Calculated properties

crystal & space group & system & functional & remark & atomic volume [Å^3/atom] & experiment \\
\hline
orthorhombic TiTaAl2 & Pmmm & at 6 GPa & EAM (force field) & doubtful: it relaxed to a cell whose proportions differ from the given one's by over 8% & 16.6 & - \\
rhombohedral ordered Mg0.75Zn0.25O & R-3m & +0.5% [11-20] uniaxial strain & PBE+D3(BJ) & - & 9.5 & - \\
tetragonal Cu3CrF6 & I4/mmm & - & PBE+U & - & 13.2 & - \\
trigonal ordered ZnSe0.5Te0.5 & P3m1 & - & PBE+D3(BJ) & - & 25.3 & - \\
cubic Ba3WS6 & Fm-3m & - & PET-MAD-S 1.6 (machine-learned potential) & - & 28.9 & - \\
trigonal ordered Mg0.5Cd0.25Zn0.25O & P3m1 & - & PET-OMat-S (machine-learned potential) & - & 13.4 & - \\
orthorhombic SnPbGe2 & Pmm2 & under biaxial strain of -0.8% in the (100) plane & PBEsol & - & 29.8 & - \\
CdO & Fm-3m & - & PBE & - & 13.7 & volume 12.94 Å³/atom (diffraction) \\
Ni3Sn2 & Pnma & - & PET-MAD-S 1.6 (machine-learned potential) & - & 14.8 & - \\
γ-silicon nitride & Fd-3m & - & GFN1-xTB (tight binding) & - & 9.0 & Si3N4 (P63/m): volume 10.39 Å³/atom (150 K, diffraction) \\
trigonal Au3Ag2Cu2Al2 & P3m1 & at 3 GPa & PET-OMat-S (machine-learned potential) & - & 15.5 & - \\
Fe3Pt6Ni2Ag & C2/m & +1.2% biaxial strain in the (010) plane & EAM (force field) & - & 13.4 & - \\
Cd4SSeTe2 & Pm & at 2 GPa & Stillinger-Weber (force field) & - & 28.8 & - \\
orthorhombic ordered AlP0.5As0.5 & Pmn2_1 & - & r2SCAN & - & 21.6 & - \\
trigonal ordered In0.5Al0.5As0.5Sb0.5 & P3m1 & +1% [11-20] uniaxial strain & PET-OMat-S+D3(BJ) (machine-learned potential) & - & 28.7 & - \\
tetragonal HfSnO4 & P-4m2 & - & PBE & - & 11.7 & - \\
Co2Ag3Cu & P2/m & at 1.5 GPa & MACE-MPA-0 (machine-learned potential) & - & 14.8 & - \\
rhombohedral ordered In1.5Ga0.5O3 & R3 & under biaxial strain of +2.4% in the (0001) plane & r²SCAN+D3(BJ) & - & 12.1 & - \\
orthorhombic tin disulfide & Ibam & - & r²SCAN+rVV10 & - & 28.9 & - \\
tetragonal PbSnO2 & P4mm & - & rev-vdW-DF2 & - & 19.0 & - \\
tetragonal germanium diselenide & I-42d & +4.5% [001] uniaxial strain & LDA & doubtful: it relaxed to a cell whose proportions differ from the given one's by over 8% & 24.8 & - \\
orthorhombic SrAl2ZrO6 & Imm2 & under biaxial strain of +1.6% in the (001) plane & rigid-ion Morse (force field) & - & 10.8 & - \\
orthorhombic YScGaN3 & Imm2 & - & MACE-MPA-0 (machine-learned potential) & - & 12.1 & - \\
monoclinic ordered Sn0.25Si0.25Ge0.5 & Pm & under biaxial strain of +1.5% in the (100) plane & GFN1-xTB (tight binding) & - & 25.8 & - \\